Calculated properties

(1 0 0)-oriented NbNi6Si surface (Pm-3m, no. 221), no spin by PBEsol => surface formation energy 2.51 J/m^2
NH4CdCl3-type RbSnI3 by r2SCAN+rVV10 => mean atomic volume 43.0 A^3/atom; vs observed: volume 41.84 Å³/atom (diffraction)
AgCuZnSiS4 (I-4) by r2SCAN+rVV10 => theoretical density 4.28 g cm⁻³, energy above the convex hull of competing phases 32 meV atom⁻¹, cohesive energy of the solid 3.87 eV atom⁻¹
Li4Ca3AlPN6 (P2/m, no. 10) by r²SCAN => mean atomic volume 11.5 A^3/atom
Y2AlN3 (Pnma, no. 62) by r²SCAN => theoretical density 5.26 g cm⁻³, energy above the convex hull of competing phases 204 meV atom⁻¹, cohesive energy of the solid 6.01 eV atom⁻¹
Mn9Pt2B8 (I-4m2) by r²SCAN => mean atomic volume 9.6 A^3/atom
RbK4Ba3Bi4Hf4O24 (P-43m, no. 215) by r²SCAN => bulk modulus 148 GPa
Rb6Li2Cu4Te3S3 (Amm2), (011) surface by r²SCAN => surface formation energy 0.19 J/m^2